Net moment, by material and method

B1 NdN. Calculations give 1.471 μB/atom with LDA, 1.5 μB/atom with HSE06 and 1.494 μB/atom with PBE. In the lab it is 1.55 μB (saturation moment per atom, NaCl type, 0 K).

FeCuSb (P4/nmm). Calculations give 0.734 μB/atom with PBEsol, 0.773 μB/atom with PBE and 0.867 μB/atom with r2SCAN. Measurements give 0.5667 μB (saturation moment per atom, polycrystal, 2 K, SQUID magnetometry).

CuRe2O8 (C2/m). Calculations give 0 μB/atom with r2SCAN+rVV10 and 0.091 μB/atom with r2SCAN. Measurements give 0.09091 μB (saturation moment per atom, powder, 2 K, VSM M-H curve to 9 T).

Mn4FeSiB2 (I4/mcm). Calculations give 1.396 μB/atom with r2SCAN. In the lab it is 0.8759 μB (saturation moment per atom, polycrystal, 5 K, SQUID magnetometry).

Li2CuO2 (Immm). Calculations give 0.179 μB/atom with LDA, 0 μB/atom with PBE and 0 μB/atom with HSE06. Experiment gives 0.198 μB (saturation moment per atom, single crystal, in a saturating field, 1.45 K, pulsed-field magnetization to 60 T).

skutterudite EuOs4Sb12. Calculations give 0.364 μB/atom with PBEsol, 0.366 μB/atom with LDA and 0.359 μB/atom with PBE. Experiment gives 0.353 μB (saturation moment per atom, filled skutterudite, single crystal, printed per Eu).

NdZnPO (R-3m). Calculations give 0.75 μB/atom with BEEF-vdW and 0.75 μB/atom with PBEsol. Experiment gives 0.42 μB (saturation moment per atom, trigonal rhombohedral bilayer triangular lattice, single crystal, in a saturating field, magnetization).

full-Heusler Rh2MnPb. Calculations give 1.258 μB/atom with r2SCAN+rVV10, 1.26 μB/atom with r2SCAN and 1.205 μB/atom with PBE. Measurements give 1.03 μB (saturation moment per atom, saturation magnetisation).

Fe3S4 (Fd-3m). Calculations give 0.278 μB/atom with PBE. Experiment gives 0.534 μB/atom (at 5 K, from the saturation magnetisation, on a powder of microcrystals) and 0.4843 μB (saturation moment per atom, powder, 10 K, magnetometry).

PrNiGe2 (Cmcm). Calculations give 0.538 μB/atom with optPBE-vdW, 0.56 μB/atom with r2SCAN and 0.52 μB/atom with PBEsol. In the lab it is 0.6375 μB (saturation moment per atom, along b, 5 K, SQUID magnetometry at 5 T along the easy b axis).

CeRh3B2 (P6/mmm). Calculations give 0.115 μB/atom with PBE and 0.155 μB/atom with r2SCAN. In the lab it is 0.07 μB (saturation moment per atom, magnetization measurement).

UPtIn (P-62m). Calculations give 0.689 μB/atom with LDA, 0.722 μB/atom with HSE06 and 0 μB/atom with r2SCAN. Measurements give 0.0833 μB (saturation moment per atom, Fe2P type, polycrystal, 4.2 K, spontaneous moment).

full-Heusler Co2MnAl. Calculations give 1.821 μB/atom with HSE06, 1.003 μB/atom with PBEsol and 1.005 μB/atom with PBE. In the lab it is 1 μB (saturation moment per atom), 1.01 μB (saturation moment per atom, bulk) and 1.018 μB (saturation moment per atom).

CePd5Al2 (I4/mmm). Calculations give 0.104 μB/atom with r2SCAN. Measurements give 0.25 μB (saturation moment per atom, tetragonal ZrNi2Al5-type, single crystal, in a saturating field, 0.3 K, capacitive Faraday magnetometry).

Yb2V2O7 pyrochlore. Calculations give 0 μB/atom with r2SCAN and 0 μB/atom with r2SCAN+U. Experiment gives 0.482 μB/atom (give or take 0.1, at 4.2 K, by bulk magnetic measurements) and 0.487 μB (saturation moment per atom, pyrochlore, 4.2 K, fields up to 1.5 T).

Co2CrGa Heusler alloy. Calculations give 0.748 μB/atom with LDA, 0.775 μB/atom with r2SCAN and 0.757 μB/atom with PBE. Measurements give 0.752 μB (saturation moment per atom, L2_1 Heusler) and 0.7525 μB (saturation moment per atom).